Computed values

Crystal & Symmetry & System & Method & Remark & Computed band gap [eV] & observed \\
\hline
TlGaSeTe & P4mm & at 6 GPa & LDA & - & 0.00 & - \\
SrTiO3 & R3m & ε_biax = +2.25% in the (11-20) plane, all other strains zero & GW (G0W0@PBE) & doubtful: the cells may differ in a second way, such as a distortion that only some of them made, so their differences needn't come from the stated change & 4.00 & unstrained SrTiO3 (Pm-3m): band gap = 3.2 eV (powder, photoelectrochemical photocurrent spectrum) \\
Ge2Ga2O5 & P-3m1 & at 0.5 GPa & GW (G0W0@PBE) & - & 1.04 & - \\
NbW3S2Se6 & P3m1 & ε_biax = +3.6% in the (0001) plane, all other strains zero & rev-vdW-DF2 & - & 0.00 & - \\
AlBNAs & P-6m2 & - & PBE+D3 & doubtful: the gap is so narrow that the bands may be crossed or inverted & 0.12 & - \\
CsPbBrCl2 perovskite & P4/mmm & - & PBE & - & 1.80 & CsPbBrCl2 (alloy, Pnma): band gap = 2.88 eV \\
SnGeSi6 & R3m & at 3 GPa & HSE06 & - & 0.77 & - \\
TiIrCo2 & P4/mmm & ε_biax = +1% in the (110) plane, all other strains zero & PBEsol & - & 0.00 & - \\
HfO2 & P42/nmc & +1.5% shear strain between [001] and [100] & GW (G0W0@PBE) & - & 6.33 & HfO2 (phase not stated): band gap = 5.6 eV (approximate, gate dielectric) \\
LaYO3 & P3m1 & - & PBE & - & 4.04 & - \\
Te & P3121 & - & LDA & - & 0.00 & band gap = 0.33 eV (hexagonal) \\
cubic Laves phase ZrMo2 & - & ε_biax = +1.6% in the (001) plane, all other strains zero & PBEsol & - & 0.00 & unstrained ZrMo2 (Laves, Fd-3m): band gap = 0 eV (a metal, no gap) \\
Mg2ZnO3 & P63mc & - & BLYP & - & 2.41 & - \\
Ge2Bi2Te5 & Cm & - & r2SCAN+rVV10 & - & 0.26 & - \\
columbite-type SnO2 & - & -1.5% uniaxial strain parallel to [100] & HSE03 & - & 2.85 & SnO2 (Pbcn): band gap = 3.74 eV (film, optical transmission) \\
Zr3Si5C8 & P3m1 & +2% uniaxial strain parallel to [0001] & PBEsol & - & 0.70 & - \\